DFT results

MEAM (force field) predicts that CSi7 (No. 146) (uniaxial strain ∥ [11-20]: -0.5%) has an E(ε) − E(0) of -19.02 meV atom⁻¹ and a longitudinal stress in uniaxial tension (+) or compression (−) of -0.019 GPa. GGA-PBEsol predicts that ZrNb7N8 (No. 47) has an enthalpy of formation of -1.31 eV atom⁻¹. MACE-MPA-0+D3(BJ) (machine-learned potential) predicts that hexagonal-diamond Ge (P63/mmc) (-1.6% biaxial strain in the (10-10) plane) (remark: without LO-TO splitting) has a top zone-centre optical mode of 296 1/cm. Measurements on unstrained Ge (4-layer polytype, P63/mmc) find a highest zone-centre phonon of 299 cm⁻¹ (powder, Raman). GGA-PBE predicts that rhombohedral barium titanium oxide ((0001)-plane biaxial strain: +3%) (remark: without LO-TO splitting) has a top zone-centre optical mode of 542 1/cm. In experiments on unstrained BaTiO3 (R3m), the highest zone-centre phonon is 522 cm⁻¹ (single crystal, Raman scattering). GGA-PBEsol gives KBiO2 (No. 166) (at a pressure of 10 GPa) a volume of 15.8 Å³/atom. Measurements on KBiO2 (C2/c) at ambient pressure find a volume of 18.92 Å³/atom (diffraction). PBE+D4 predicts that rock-salt silver monofluoride has a calculated E_gap of 0.00 eV. Measurements on AgF (Fm-3m) find a band gap of 2.8 eV (4.8 K). GGA-PBEsol gives Ba2MnCdO4 (P4/mmm) (+2.4% biaxial strain in the (001) plane, other dimensions held) an average nearest-neighbor distance of 2.226 Å, a shortest O–neighbor distance in the first coordination shell of 1.911 Å and a distance from oxygen to the furthest atom in its first coordination sphere of 1.972 Å. r2SCAN meta-GGA predicts that NbMoN2 (No. 164) (uniaxial strain ∥ [0001]: +1%) has a calculated E_gap of 0.00 eV. GGA-PBE gives ScP2 (No. 191) a volume of 16.8 Å³/atom. GGA-PBEsol gives rock-salt AlSb (Fm-3m) an enthalpy of formation of 0.03 eV atom⁻¹. In the lab, AlSb (F-43m) shows a formation enthalpy of -12.034 kcal/mol, or -0.26092 eV/atom (298 K). GGA-PBEsol gives ScPb2NbO6 (No. 123) an enthalpy of formation of -2.32 eV atom⁻¹. PET-OMAD-S (machine-learned potential) gives Pb2GeSe3 (No. 164) (shear strain of +3.6% between the [0001] and [1-100] directions) an E(ε) − E(0) of 4.568 meV atom⁻¹ and a shearing stress of 1.538 GPa. SevenNet-l3i5 (machine-learned potential) gives Sr2ZrTiO6 (No. 25) a volume of 13.8 Å³/atom. PET-OMat-S (machine-learned potential) gives InGa4AlN6 (Cm) (remark: without LO-TO splitting) a top zone-centre optical mode of 700 1/cm. MACE-MPA-0 (machine-learned potential) predicts that Ba2MgIrO6 (No. 225) (remark: not the ground state) has an enthalpy of formation of -2.19 eV atom⁻¹. GGA-PBE predicts that WTiMo2Te8 (No. 25) has a near-Fermi-level density of states (DOS, window half-width ≈ 0.4 eV) of 0.438 states/eV per atom.